* monoclinic Sn₃Ge₂Si₇ in Cm, No. 8: PET-OMat-S (machine-learned potential) isotropic shear modulus μ (Hill approximation) 37.75 GPa, Young's modulus E in the Hill approximation 94.47 GPa, Hill-averaged Poisson ratio 0.251, H_V (empirical estimate) 5.700 GPa, longitudinal wave velocity of the polycrystalline aggregate 5.342 km/s, v_t (polycrystal) 3.079 km/s
* tetragonal CaCo₂P₂ in I4/mmm, No. 139: DFT-r2SCAN density of electronic states g(E) within roughly 0.2 eV on either side of the Fermi level 0.430 states/eV per atom, electron spin polarization in an energy window around E_F 20.57 %, maximum atom-resolved spin moment 0.740 Bohr magnetons [expt.: ordered moment = 0.32 μB (collapsed tetragonal, powder, for Co, neutron diffraction)]